Computed values

Ru2VGe in Fm-3m by revPBE => lattice parameter a 6.051 Å
Na₂ZnGe₂Se₆ in I4/mcm by r²SCAN+rVV10 => lattice parameter a 7.745 Å, unit-cell parameter c 18.720 Å [lab value: a = 7.757, c = 18.734 Å (293 K, diffraction)]
alpha-PdSn₂ by vdW-DF2 => lattice parameter a 6.860 Å, unit-cell parameter c 25.981 Å [lab value: a = 6.491, c = 24.353 Å (diffraction)]
YB₆ in Pm3̄m by r²SCANh => lattice parameter a 4.085 Å [lab value: a = 4.102 Å (polycrystal)]